Simulation summary

| Crystal | Space group | System | Method | Result | lab value |
|---|---|---|---|---|---|
| NiGaS2Cl | Cc | - | r²SCAN+rVV10 | heat of formation -0.9 eV/atom | - |
| CdZn3S4 | I-42m | - | HSE06 | calculated smallest valence-to-conduction band separation at the same k-point 2.99 eV; calculated energy gap including spin-orbit interaction 2.97 eV | Cd0.25Zn0.75S (alloy, P63mc): band gap 3.2 eV (film, optical absorption) |
| Li4Cd2As2S | P-3m1 | neutral S vacancy, S-rich | r²SCAN+rVV10 | formation energy E_f 5.0 eV | - |
| Ti2TcFe | Fm-3m | - | r2SCAN | mean atomic volume 14 Å³ per atom | - |